Within r²SCAN, NiCu4Pt2Rh (I4/mmm) (-1.5% equibiaxial strain in (001), other strain components zero) is found to have a DOS near E_F (about ±0.2 eV) of 1.226 states/eV per atom, an elastic strain energy of 8.276 meV per atom and an avg. in-plane stress (+ = tension) of -7.373 GPa. Within PET-OMat-S (machine-learned potential), Au6Si (P4/mmm) is found to have a C44 of 23.02 GPa, a Poisson's ratio (Hill) of 0.428, a longitudinal sound speed in the polycrystalline material of 3.061 km/s, a polycrystalline shear wave velocity of 1.084 km/s and a Debye temperature from elastic constants of 139.7 K. Within r²SCAN, SnGe2O4 (Pmc21) is found to have an E_f of -1.55 eV per atom. GaCoCu2Se4 (I-42m) was studied in MACE-MPA-0 (machine-learned potential), where its mean atomic volume equals 21.7 A^3/atom. Within MACE-MPA-0 (machine-learned potential), InAlGe2O7 (C2/m) (remark: without LO-TO splitting) is found to have a maximum zone-center phonon frequency (no LO-TO splitting) of 860 cm^-1. Within GGA-PBEsol, Np (P4/nmm) (ε_biax = +3% in the (001) plane) is found to have a lowest ω_opt(Γ) (< 0 if imaginary) of 54.14 cm^-1. Within LDA, La5BaO8 (I-4) is found to have a DOS near E_F (about ±0.4 eV) of 0.498 states/eV per atom. MoCr2Te6 (C2/m) was studied in r2SCAN+rVV10 (remark: doubtful), where its mean bond length between the Cr site and its 8 nearest neighbours equals 2.908 Å. Sn4Zn3PbSe2Te6 (Pm) was studied in r²SCAN (remark: doubtful: it includes the strain energy of another functional's geometry), where its E_f equals -0.32 eV per atom. AlCo3Pt (Imm2) (using the PtCu3Al cell parameters) was studied in HISS, where its DOS near E_F (about ±0.2 eV) equals 0.250 states/eV per atom, its spin polarization around the Fermi energy equals -6.56 % and its max. atomic spin moment m_s equals 2.479 μB. Within SCAN, Ti3InN (Pm-3m) (remark: doubtful: it includes the strain energy of another functional's geometry) is found to have an E_f of -1.04 eV per atom. Within PET-OMat-S (machine-learned potential), AlFeNi2 (Fm-3m) is found to have a lowest ω_opt(Γ) (< 0 if imaginary) of 136.7 cm^-1. Within BEEF-vdW, Ce2CaO4 (Fd-3m) is found to have a mean atomic volume of 18.4 A^3/atom. Within GGA-PBEsol, InTi3Zr3Hf (P3m1) is found to have an E_f of -0.04 eV per atom. Within GGA-PBEsol, Ag2CoLa4 (C2/m) (under 6 GPa) is found to have a distance from Co to its farthest first-shell neighbor of 2.514 Å and a volume change of -13.23 %. Within PET-OMat-S (machine-learned potential), Zr2TeSe (Amm2) is found to have a ΔE vs. Pmc21 order of -7.365 meV per atom. Within GGA-PBEsol, AuY3 (Cmcm) is found to have a theoretical band gap of 0.00 eV. Within PBEsol+DMFT, VNi2AgS4 (P-42m) (ε_biax = +1% in the (001) plane) is found to have a largest lasting magnetic moment of any d shell in the paramagnetic regime of 0.426 μB, a largest equal-time local magnetic moment of any d shell of 1.767 μB and a ratio of the quasiparticle effective mass to the band mass of 1.878. Al3Fe5 (Im-3m) (ε_biax = +1% in the (001) plane) was studied in HSE06, where its theoretical band gap equals 0.00 eV. CoNb7 (Im-3m) was studied in GGA-PBEsol (remark: without LO-TO splitting), where its maximum zone-center phonon frequency (no LO-TO splitting) equals 250 cm^-1. Within LDA, CuPd2Hf (P4/mmm) is found to have an E_f of -0.51 eV per atom. TlScSe2O8 (P-3m1) was studied in HSE06, where its theoretical band gap equals 5.21 eV. Within GGA-PBEsol, Tl2SiS3 (C2/m) (remark: doubtful) is found to have a conduction-band effective mass of 0.44 mₑ. Rh3V (Pm-3m) (ε_biax = +2.4% in the (111) plane) was studied in TM, where its mean atomic volume equals 13.9 A^3/atom. In the lab, unstrained Rh3V (Pm-3m) shows a volume of 13.55 Å³/atom (diffraction). Y3ScO6 (R3) (-1.6% uniaxial strain along [0001]) was studied in r²SCAN, where its theoretical E_g^dir equals 5.063 eV. Within r2SCAN+rVV10, PbBeSTe (I-4m2) (remark: doubtful: it includes the strain energy of another functional's geometry) is found to have an E_f of -0.21 eV per atom. Within r²SCAN, delafossite CoPdO2 (sheared by +1.2% between the [1-100] and [0001] axes) is found to have a DOS near E_F (about ±0.2 eV) of 0.133 states/eV per atom, an elastic strain energy of 0.286 meV per atom and a tangential stress of 0.733 GPa. CdZnCu4Si2S4Se4 (P1) (under uniaxial strain of -0.5% in the [010] direction) was studied in r²SCAN, where its conduction-band effective mass equals 0.18 mₑ. Within SevenNet-0+D3(BJ) (machine-learned potential), GaIn6Sb7 (R3) is found to have an E_f of -0.04 eV per atom. Within MACE-MPA-0 (machine-learned potential), Ti2MoNbO8 (C222) is found to have a mean atomic volume of 13.0 A^3/atom. ZnCuRuSr (R3m) was studied in r²SCAN, where its E_f equals 0.02 eV per atom. IrRuLaAsP (C222) was studied in MS0, where its theoretical band gap equals 0.00 eV.